First-principles data

Crystal  Space group  System  Theory  Remark  Result  experimental value
LiFePO4 (lithium ferrophosphate)  I-4  ferromagnetic order  DFT-PBEsol  -  magnetic moment 0.57 Bohr magnetons per atom  LiFePO4 (orthorhombic olivine, Pnma): saturation moment per atom 0.6286 μB (single crystal, in a saturating field, 5 K, pulsed-field magnetization)
AuAl2  Fm-3m  on the lattice of AuIn2  DFT-PBEsol  -  nearest-neighbor distance averaged over all atoms 2.829 Å; mean Al-site bond distance (CN = 4) 2.829 Å  -
ZrSnSSe3  -  sheet  DFT-PBE  -  work function Φ 5.92 eV  -
ScBiAl2O6  I-42m  P = 5 GPa  DFT (LDA)  -  atomic volume 9.6 Å³/atom  -
ZrCdH3  Cmcm  -  DFT-PBEsol  -  heat of formation -0.18 eV atom⁻¹  -
Ga7P4Sb3  Cm  (001)-plane biaxial strain: +0.75%  DFT-PBE  doubtful: the gap is so narrow that the bands may be crossed or inverted  calculated band-gap energy 0.09 eV  -
galena (lead sulphide)  -  -0.75% strain applied along the [001] axis  DFT (LDA)  -  atomic volume 24.9 Å³/atom  unstrained PbS (Fm-3m): volume 25.91 Å³/atom (150 K, diffraction)
Ni5Ga3  Cmmm  +3% strain applied along the [100] axis  PET-OMat-S (machine-learned potential)  -  E_strain 3.101 meV/atom; uniaxial stress (+ tensile, − compressive) 2.938 GPa  -
Sr4Bi2O  I4/mmm  -  DFT-PBE  -  D_calc 5.769 g/cc; nearest-neighbor distance averaged over all atoms 2.905 Å; cell length a 5.056 Å; unit cell dimension c 17.66 Å; mean Bi-site bond distance (CN = 9) 3.552 Å  a = 4.995 Å (single crystal, 298 K, single-crystal X-ray diffraction)
Hg2AsF  P3m1  -  TPSS  -  N(E) within ~0.2 eV of EF 0.279 states/eV per atom; mean carrier speed at the Fermi energy 6.613 10⁵ m/s  -
Al4HfZrC5  R3m  +3% biaxial (0001) strain at constant perpendicular cell length  DFT-PBEsol  -  N(E) within ~0.4 eV of EF 0.167 states/eV per atom; E_strain 31.60 meV/atom; mean in-plane stress (negative in compression) 13.45 GPa  -
tetragonal tungsten disilicide  I4/mmm  +2.4% strain applied along the [110] axis  DFT-PBEsol  -  cell length a 3.238 Å; unit cell dimension c 7.793 Å; D_calc 9.756 g/cc; nearest-neighbor distance averaged over all atoms 2.586 Å; shortest Si–neighbor distance in the first coordination shell 2.578 Å; longest Si bond length in the first coordination shell 2.669 Å  unstrained WSi2 (C11b, I4/mmm): a = 3.2, c = 7.81 Å; unstrained WSi2 (tetragonal MoSi2 type, I4/mmm): density 9.88 g/cm³
Ca2TiSnO6  P4/mmm  on the lattice of Sr2TiSnO6  DFT-PBE  -  nearest-neighbor distance averaged over all atoms 2.136 Å; mean Ca-site bond distance (CN = 12) 2.848 Å  -
ordered Ga1.5Al0.5NSb  Pmm2  -  PET-OMAD-S (machine-learned potential)  -  atomic volume 18.4 Å³/atom  -
Au3AgCu4Sn4  Amm2  -  DFT-PBEsol  -  atomic volume 17.8 Å³/atom  -
MgNiO2  P3m1  -  SevenNet-0 (machine-learned potential)  -  G_Hill 72.36 GPa; Hill-averaged Young's modulus 187.8 GPa; second-order elastic constant C11 258.6 GPa; second-order elastic constant C12 110.1 GPa; second-order elastic constant C13 101.9 GPa; second-order elastic constant C33 250.0 GPa  -
Ga2TeSe  P63mc  -  PET-MAD-S 1.6+D3(BJ) (machine-learned potential)  -  atomic volume 27.3 Å³/atom  -
weberite-type Y3TaO7  C2221  -  revTPSS  -  orientationally averaged effective hole mass (harmonic average) 1.843 m₀  -
TiGeO4  Cmmm  -  rigid-ion Morse (force field)  -  minimum optical phonon frequency ω_min at the Γ point (imaginary modes negative) 223.8 1/cm  -
GaAlNAs  P3m1  -3% biaxial strain in the (0001) plane, other dimensions held  DFT (LDA)  -  E_strain 21.66 meV/atom; mean in-plane stress (negative in compression) -7.635 GPa  -
ordered Mg0.5Cd0.25Zn0.25O  R3m  P = 1.5 GPa  DFT-PBE  -  calculated direct band gap 1.390 eV  -
t-selenium  -  -4.5% strain applied along the [1-100] axis  DFT (LDA)  -  calculated direct band gap 0.261 eV  unstrained Se (P3221): smallest direct gap 1.95 eV (at an unstated temperature)
Pt2Ru3  I4/mmm  (001)-plane biaxial strain: +0.8%  DFT-PBE  -  cell length a 2.741 Å; unit cell dimension c 19.46 Å; D_calc 15.75 g/cc; nearest-neighbor distance averaged over all atoms 2.707 Å; shortest Pt–neighbor distance in the first coordination shell 2.741 Å; longest Pt bond length in the first coordination shell 2.879 Å  -
Cu2MgHfS4  P-3m1  -  DFT-PBEsol  -  atomic volume 20.0 Å³/atom  -
B2NP  R3m  +2.4% uniaxial deformation along [0001], cell otherwise fixed  DFT-PBEsol  -  calculated band-gap energy 0.00 eV  -
LaNbO4 (lanthanum niobate)  P-4m2  -  hybrid DFT (HSE06)  -  calculated direct band gap 3.406 eV  LaNbO4 (C2/c): optical gap 4.35 eV (from a fit that allows for excitons, at an unstated temperature, by diffuse reflectance, on a powder)
MgPbO2  P4mm  -  r2SCAN+D3(BJ)  doubtful  orientationally averaged effective hole mass (harmonic average) 0.995 m₀  -
ordered MgS0.5Se0.5  P3m1  -  DFT (LDA)  -  atomic volume 24.1 Å³/atom  -
Sr2Ca2V3O10  I4/mmm  -  PBE+U  -  magnetic moment 0.18 Bohr magnetons per atom  -
LiNbS3  R3c  (0001)-plane biaxial strain: +1%  DFT-PBE  -  atomic volume 19.9 Å³/atom  -
ordered InP0.5As0.5  Pmn21  -  PET-OMat-S+D3(BJ) (machine-learned potential)  -  bulk elastic modulus 59 GPa  -
Lu4Ti3O12  R-3  -2% biaxial strain in the (0001) plane  optB88-vdW  doubtful  orientationally averaged effective hole mass (harmonic average) 1.088 m₀  -